| crystal | symmetry | system | method | result | experiment |
|---|---|---|---|---|---|
| NaVO2 | C2/m | - | DFT (PBEsol) | lattice constant a 5.075 Å; lattice constant b 2.906 Å; lattice constant c 5.700 Å; density 4.393 g/cm³; mean distance to the nearest neighbour 2.087 Å; β of the conventional cell 107.7 ° | a = 5.176, b = 3.008, c = 5.634 Å (powder, 91.5 K, diffraction, on the paper's own axes) |
| TaVSe5 | Pm | at 1 GPa | DFT (PBEsol) | lattice constant a 6.747 Å; lattice constant b 3.777 Å; lattice constant c 7.525 Å; density 5.744 g/cm³; mean distance to the nearest neighbour 2.393 Å; shortest distance from Se to its first shell of neighbours 2.336 Å | - |
| InGa4P4Sb | R3m | +0.5% uniaxial strain along [0001] | DFT (PBEsol) | lattice constant a 3.999 Å; lattice constant c 49.42 Å; density 4.654 g/cm³; mean distance to the nearest neighbour 2.403 Å; shortest distance from In to its first shell of neighbours 2.499 Å; longest distance from In to its first shell of neighbours 2.548 Å | - |
| ordered Si0.5Ge0.125Sn0.375 | P2 | +1% uniaxial strain along [010] | r2SCAN meta-GGA | lattice constant a 5.847 Å; lattice constant b 5.978 Å; lattice constant c 5.860 Å; density 4.387 g/cm³; mean distance to the nearest neighbour 2.490 Å; shortest distance from Ge to its first shell of neighbours 2.470 Å | - |